DFT results

monoclinic SnGe₃F₈ in C2 was studied in r2SCAN+rVV10, where its formation energy from the elements equals -2.3 eV/atom.
Within LDA, 2H-ZnSe is found to have an average volume per atom of 22 Å^3/atom. In the lab, it shows a volume of 22.39 Å³/atom (diffraction).
Within PBE+D3, brucite MgH₂O₂ in P3̄m1 is found to have an average volume per atom of 8 Å^3/atom. When MgH2O2 (P-3m1) is measured, the volume is 8.20 Å³/atom (diffraction).
A neutral antimony-site vacancy in cubic AlSb in F4̄3m (in the antimony-rich limit, using a cell of 32 atoms) was studied in PBEsol, where its energy of formation equals 3.6 eV.
Within r2SCAN+D3(BJ), monoclinic HfZrSn₄S₈Se₄ in Cm is found to have a mean interatomic distance between hafnium and its 6 nearest neighbouring atoms of 2.604 Å and a mean interatomic distance between zirconium and its 6 nearest neighbouring atoms of 2.624 Å.
A (112̄0)-oriented surface of rhombohedral ScZnAlO₄ in R3m (film 4.8 angstroms in thickness) was studied in PBE, where its CBM depth below vacuum equals 2.7 eV.
tetragonal In₅AsSb₄ in I4̄m2 was studied in PBE, where its lattice parameter a equals 4.650 Å, its lattice constant c equals 32.48 Å, its mass density equals 5.373 g/cm³, its mean nearest-neighbor separation equals 2.825 Å and its shortest interatomic distance equals 2.742 Å.
A neutral O vacancy (site 1 of 4) in HfZrO4 in Pc (24-atom cell, from the pure elements) was studied in SevenNet-l3i5 (machine-learned potential), where its energy of formation equals 6.6 eV.
A (110)-oriented surface of tetragonal SrC₂ in I4/mmm (film 11.6 angstroms in thickness) was studied in PBEsol (remark: doubtful: it includes the strain energy of another functional's geometry), where its γ_surf equals 0.4 J m-2.
A sheet of Sn2S3Se in Cm (1 layer) was studied in PBEsol+D3(BJ) (remark: doubtful), where its average electron effective mass equals 0.35 m_e.
As substituting for Se in Cd3SeTe2 in Cm (1 in 5) was studied in PBE, where its lattice parameter a equals 7.925 Å, its unit-cell parameter b equals 13.75 Å, its lattice constant c equals 4.576 Å, its mean distance between the dopant and its 4 nearest neighbours equals 2.621 Å and its relative variation of the volume per atom equals -0.323 %.
Within PBE, Nb6AsP5 in Cm is found to have a calculated HOMO-LUMO gap of 0.000 eV.
Ge3N4 in I-43d was studied in PBE, where its calculated largest spacing between adjacent energy levels near the Fermi level equals 1.946 eV and its calculated HOMO-LUMO gap equals 1.946 eV.
trigonal PtPdNi₂Si₂ in P3m1 was studied in PBEsol, where its calculated E_gap equals 0.0 eV.
Zr3TiC4 in Pm-3m was studied in r2SCAN+rVV10, where its average DOS within approximately ±0.4 eV of the Fermi level equals 0.140 states/eV per atom.
orthorhombic VSn₂ in Fddd was studied in LDA, where its average DOS within approximately ±0.4 eV of the Fermi level equals 0.667 states/eV per atom.